Q: What does r2SCAN-L give for wurtzite ZnS (P63mc)?
A: The volume per atom is 19.7 Å3/atom.
Experiment gives it a volume of 19.81 Å³/atom (diffraction).

Task: estimate the RPBE result for BaLa2ZnO5 (I4/mcm).
Answer: volume per atom 16.2 Å3/atom
In the lab, BaLa2ZnO5 (I4/mcm) shows a volume of 15.38 Å³/atom (diffraction).

Q: What does DFT (PBE) give for bromellite (BeO)?
A: The volume per atom is 7.0 Å3/atom.
In the lab, BeO (P63mc) shows a volume of 6.90 Å³/atom (diffraction).

Task: estimate the revPBE+D3 result for tetragonal Ge3Nb5.
Answer: volume per atom 16.0 Å3/atom

Q: What does r2SCAN-L give for orthorhombic N3PZn2 (Cmc2_1, orthorhombic)?
A: The volume per atom is 10.5 Å3/atom.

Q: What does r2SCAN0 give for Pb5(PO4)3Cl (P63/m)?
A: The volume per atom is 15.1 Å3/atom.
Measurements on it find a volume of 15.14 Å³/atom (diffraction).

Q: What does vdW-DF-cx give for L12 Au3Pd?
A: The volume per atom is 16.5 Å3/atom.

Q: What does r2SCAN meta-GGA give for orthorhombic Ag8GeS6?
A: The volume per atom is 20.1 Å3/atom.
In experiments on Ag8GeS6 (Pna21), the volume is 19.99 Å³/atom (diffraction).

Q: What does optB88-vdW give for cubic Co2FeGa (Fm-3m, cubic)?
A: The volume per atom is 11.6 Å3/atom.
In the lab, Co2FeGa (Fm-3m) shows a volume of 11.80 Å³/atom (diffraction).

Q: What does HSE06+D3 give for tetragonal AuLaSb2 (P4/nmm, tetragonal)?
A: The volume per atom is 24.5 Å3/atom.
Experimentally, AuLaSb2 (P4/nmm) has a volume of 25.66 Å³/atom (diffraction).

Q: What does revTPSS give for monoclinic AsISe (P2_1/c, monoclinic)?
A: The volume per atom is 30.5 Å3/atom.
When it is measured, the volume is 30.09 Å³/atom (diffraction).

Q: What does optB88-vdW give for CHf2Sn MAX phase?
A: The volume per atom is 17.5 Å3/atom.

Task: estimate the PBE0 result for orthorhombic GdPd (Cmcm, orthorhombic).
Answer: volume per atom 23.2 Å3/atom
Experiment gives it a volume of 22.41 Å³/atom (diffraction).

Q: What does DFT (PBEsol) give for rock-salt BrK (Fm-3m, cubic)?
A: The volume per atom is 35.1 Å3/atom.
Measurements on it find a volume of 35.94 Å³/atom (diffraction).

Q: What does optB88-vdW give for Rh (Fm-3m)?
A: The volume per atom is 14.1 Å3/atom.
Experiment gives it a volume of 13.75 Å³/atom (diffraction).

Q: What does r2SCAN meta-GGA give for hcp Zr?
A: The volume per atom is 23.5 Å3/atom.
Measurements on it find a volume of 23.28 Å³/atom (diffraction).